Simulation summary

Crystal, Space group, Case, lab value, Theory, Remark, Result
trigonal WMo3SeTe7, "P3m1, #156", "neutral tungsten-on-tellurium antisite defect (site 5 of 7), 36-atom cell", -, DFT (r2SCAN), doubtful, total magnetization of the cell 0.366 μB; max. atomic spin moment m_s 0.074 μB
rhombohedral InGa2AlSb4, "R3m, #160", "(11-20) slab, 8.8 Å film", -, DFT (PBE), -, electron affinity 3.82 eV
orthorhombic HfTiGe2, "Amm2, #38", "(010) slab, 3.8 Å film", -, DFT-LDA, -, WF 4.35 eV
hexagonal ReB2, -, "phosphorus replacing boron, 1 in 16", -, DFT (PBE), -, average DOS within approximately ±0.4 eV of the Fermi level 0.175 states/eV per atom
Au, -, -, a = 4.08 Å (fcc), DFT (PBE), -, lattice parameter a 4.155 angstrom
trigonal GaAlSb2, "P3m1, #156", "(11-20) slab, 4.4 Å film", -, DFT (PBE), -, surface energy σ 0.39 J/m^2
B2 NiMn, Pm-3m, "(110) surface, 8.1 Å film", -, revPBE, -, net spin moment 2.18 Bohr magnetons per atom
alpha-GeTe, "R3m, #160", -, "formation enthalpy -32.64 kJ/mol, or -0.16912 eV/atom (298 K)", DFT (PBEsol), -, heat of formation -0.11 eV atom⁻¹
TiCoNiSi6, I4mm, "(100) surface, 5.4 Å film", -, DFT-LDA, -, ⟨d_NN⟩ 2.306 angstrom; separation of the film's two opposite outermost atomic planes 4.114 angstrom; shortest interatomic contact 2.219 angstrom
monoclinic CdBiO2Br, "P21/m, #11", "(010) slab, 6.3 Å film", -, hybrid DFT (HSE06), -, calculated E_g (direct) 4.087 eV
hexagonal MgLiP, "P-62m, #189", -, "MgLiP (F-43m): optical gap 2.43 eV (taken as a direct gap, at an unstated temperature)", HSE06@PBE, -, calculated E_g 0.96 eV
orthorhombic Mg6As2BiSb, "Fmm2, #42", "neutral arsenic-site vacancy, 30-atom cell, from the pure elements", -, DFT (PBE), -, energy of formation 3.12 eV
rhombohedral NiFe, "R-3m, #166", "(10-10) slab, 4.4 Å film", -, PET-OMat-S (machine-learned potential), -, surface energy σ 2.29 J/m^2
Bi5SbSeTe8, Cm, -, -, PBE+D3(BJ), doubtful: the gap is so narrow that the bands may be crossed or inverted, calculated E_g 0.05 eV
HfWO4, P21, "(001) surface, 5.2 Å film", -, DFT (PBE), -, WF 2.52 eV
2H-SiC, "P63mc, #186", "(10-10) slab, 13.3 Å film, hydrogen-capped", "bulk SiC (2H, P63mc): band gap 3.2 eV", hybrid DFT (HSE06), -, calculated E_g 3.54 eV
fluorite-type SrCl2, -, "(111) slab, 16.0 Å film", -, r2SCAN+rVV10+SOC, -, electron affinity 1.70 eV
orthorhombic Mg2SnS3, "Immm, #71", "(010) slab, 13.7 Å film", -, optB86b-vdW, doubtful: it includes the strain energy of another functional's geometry, surface energy σ 0.38 J/m^2
tetragonal GdRuPdSi2, "I-4m2, #119", "neutral silicon-on-palladium antisite defect, 25-atom cell, from the pure elements", -, PET-OMat-S (machine-learned potential), -, energy of formation 1.83 eV
In4PSb2As, Pm, -, -, DFT (PBEsol), -, crystallographic density D_x 5.503 g/cm3; ⟨d_NN⟩ 2.640 angstrom; lattice parameter a 6.226 angstrom; cell parameter along the b axis 4.418 angstrom; c-axis lattice parameter 8.872 angstrom; β (conventional cell) 90.03 °
rhombohedral InAlSb2, "R3m, #160", -, -, DFT-LDA, -, calculated energy gap between occupied and unoccupied states 0.000 eV
trigonal YF3, "P-3m1, #164", -, "YF3 (orthorhombic YF3 type, Pnma): density 5.069 g/cm³ (X-ray density, X-ray diffraction)", DFT (PBEsol), -, lattice parameter a 3.917 angstrom; c-axis lattice parameter 4.327 angstrom; crystallographic density D_x 4.213 g/cm3; ⟨d_NN⟩ 2.236 angstrom; shortest interatomic contact 2.163 angstrom
wurtzite AlAs, "P63mc, #186", -, AlAs (F-43m): density 3.7 g/cm³, DFT (PBEsol), -, lattice parameter a 4.011 angstrom; c-axis lattice parameter 6.591 angstrom; crystallographic density D_x 3.685 g/cm3; ⟨d_NN⟩ 2.459 angstrom; shortest interatomic contact 2.459 angstrom
Hf2Ta2S4Te3Se, -, sheet, -, DFT (PBE), doubtful, WF 4.73 eV
AlN, F-43m, "C substituting for N, 1 in 16", -, DFT (PBE), -, total magnetization of the cell 1 μB; max. atomic spin moment m_s 0.315 μB
moganite (SiO2), -, "(001) slab, 13.7 Å film", SiO2 (amorphous): ionisation energy 9.4 eV, DFT (PBEsol), -, E_vac − E_VBM 6.76 eV
HfZrN2, P-6m2, "(11-20) surface, 9.4 Å film", -, DFT (r2SCAN), -, ⟨d_NN⟩ 2.170 angstrom; separation of the film's two opposite outermost atomic planes 7.920 angstrom; shortest interatomic contact 2.062 angstrom
Co, Fm-3m, -, -, DFT (PBE), doubtful, average DOS within approximately ±0.2 eV of the Fermi level 2.269 states/eV per atom; mean Fermi speed 3.027 10⁵ m/s
monoclinic NaN3, "C2/m, #12", "(100) slab, 11.8 Å film", -, DFT (PBEsol), -, E_vac − E_VBM 5.57 eV
tetragonal Mg2SSe, "I-4m2, #119", "neutral native magnesium interstitial, 32-atom cell, from the pure elements", -, DFT (r2SCAN), doubtful: it includes the strain energy of another functional's geometry, energy of formation 3.80 eV
8H-ZnS, -, "neutral zinc-site vacancy (site 3 of 4), 48-atom cell, Zn-rich", -, revPBE+D3(BJ), doubtful: it includes the strain energy of another functional's geometry, energy of formation 4.22 eV
hexagonal FeCo3, "P-6m2, #187", "(11-20) slab, 3.7 Å film", -, revPBE, -, WF 3.05 eV